cubic GGG (Gd3Ga5O12) (Ia-3d, cubic) / BEEF-vdW / maximum local magnetic moment 6.85 μ_B / magnetic polarization J 0.00 T / ferromagnetic stabilization energy relative to the lowest competing magnetic order -1 meV per magnetic atom
triclinic Mn4Al11 (P-1, triclinic) / r2SCAN / maximum local magnetic moment 2.62 μ_B / magnetic polarization J 0.12 T / absolute spin polarisation at the Fermi level 9 %
monoclinic Fe3GaB (C2/m, monoclinic) / r2SCAN / maximum local magnetic moment 2.71 μ_B / magnetic polarization J 0.00 T / absolute spin polarisation at the Fermi level 0.00 % / ferromagnetic stabilization energy relative to the lowest competing magnetic order -11 meV per magnetic atom
spinel LiCrGeO4 (Imma, orthorhombic) / r²SCAN+U+rVV10 / maximum local magnetic moment 2.43 μ_B / magnetic polarization J 0.00 T / ferromagnetic stabilization energy relative to the lowest competing magnetic order -14 meV per magnetic atom
Cu2MoBr6 (R-3) / r²SCAN+rVV10 / maximum local magnetic moment 1.80 μ_B / magnetic polarization J 0.10 T / ferromagnetic stabilization energy relative to the lowest competing magnetic order 14 meV per magnetic atom
hexagonal Ba5Bi3 (P63/mcm, hexagonal) / r2SCAN (remark: the magnetic order is undecided) / maximum local magnetic moment 0.06 μ_B / magnetic polarization J 0.03 T
rhombohedral Fe3NiSi (R3m, rhombohedral) / r2SCAN / maximum local magnetic moment 2.79 μ_B / magnetic polarization J 1.69 T / absolute spin polarisation at the Fermi level 50 % / ferromagnetic stabilization energy relative to the lowest competing magnetic order 53 meV per magnetic atom
rhombohedral chromium silicon tritelluride (CrSiTe3) (R-3, rhombohedral) / r²SCAN+rVV10 / maximum local magnetic moment 3.20 μ_B / magnetic polarization J 0.25 T / ferromagnetic stabilization energy relative to the lowest competing magnetic order 1 meV per magnetic atom; vs measured: ordered moment 2.86 μB (layered rhombohedral, single crystal, for Cr, 2 K, dc magnetization), saturation moment per atom 0.56 μB (single crystal, 2 K, vibrating sample magnetometry)
CuTi16Sn3O40 (P1) / HSEsol (remark: the magnetic order is undecided) / maximum local magnetic moment 1.12 μ_B / magnetic polarization J 0.06 T
Bi2IrO6 (P42/mnm) / r2SCAN / maximum local magnetic moment 0.60 μ_B / magnetic polarization J 0.00 T / absolute spin polarisation at the Fermi level 0.00 % / ferromagnetic stabilization energy relative to the lowest competing magnetic order -20 meV per magnetic atom
rhombohedral Be15CrS16 (R3m, rhombohedral) / r2SCAN (remark: the magnetic order is undecided) / maximum local magnetic moment 3.15 μ_B / magnetic polarization J 0.10 T / ferromagnetic stabilization energy relative to the lowest competing magnetic order 0.0 meV per magnetic atom
triclinic Li3V5O10 (P-1, triclinic) / r²SCAN+U / maximum local magnetic moment 1.48 μ_B / magnetic polarization J 0.00 T / ferromagnetic stabilization energy relative to the lowest competing magnetic order -17 meV per magnetic atom